Computed values

formula & space group & case & functional & remark & top zone-centre optical mode [cm⁻¹] & measured \\
\hline
cubic NaAg2 & No. 227 & - & PBEsol & without LO-TO splitting & 222 & - \\
cubic SrS & No. 225 & cell parameters taken from CaS & r2SCAN & without LO-TO splitting & 257 & unstrained SrS (NaCl type, Fm-3m): zone-centre TO phonon = 194 cm⁻¹ \\
tetragonal PdS & No. 131 & - & PET-OMAD-S (machine-learned potential) & without LO-TO splitting & 412 & PdS (tetragonal PdS, P42/m): highest zone-centre phonon = 400.1 cm⁻¹ (ceramic, 10 K, Raman scattering) \\
orthorhombic AgMo & No. 67 & - & EAM (force field) & without LO-TO splitting & 250 & - \\
tetragonal Sb2AlP3 & No. 119 & - & PET-OMAD-S (machine-learned potential) & without LO-TO splitting & 416 & - \\
tetragonal TiNbAl2 & No. 119 & - & r2SCAN & without LO-TO splitting & 359 & - \\
tetragonal NbCo2Cu & No. 123 & - & PBEsol & without LO-TO splitting & 247 & - \\
tetragonal TiSiC2 & No. 115 & - & PBE & without LO-TO splitting & 802 & - \\
NaCl-type CaTe & - & - & PET-OMAD-S (machine-learned potential) & without LO-TO splitting & 161 & - \\
cubic Ni3Si & No. 221 & uniaxially strained by -0.8% along [111] & GFN1-xTB (tight binding) & without LO-TO splitting & 161 & - \\
chalcopyrite CdGeAs2 & No. 122 & - & PBEsol & without LO-TO splitting & 258 & highest zone-centre phonon = 273.7 cm⁻¹ (room-temperature micro-Raman) \\
trigonal La2O2Se & No. 164 & uniaxially strained by +0.75% along [0001] & PBEsol & without LO-TO splitting & 381 & - \\
ScInN2 & P-4m2 & +2.4% uniaxial strain along [001] & PBEsol & without LO-TO splitting & 594 & - \\
Heusler ZrNi2In & Fm-3m & - & PBEsol & without LO-TO splitting & 202 & - \\
half-Heusler ZrNiSn & F-43m & - & r2SCAN & without LO-TO splitting & 227 & - \\
cubic LaH2 & - & +3% biaxial strain in (001), no Poisson relaxation & LDA & without LO-TO splitting & 921 & - \\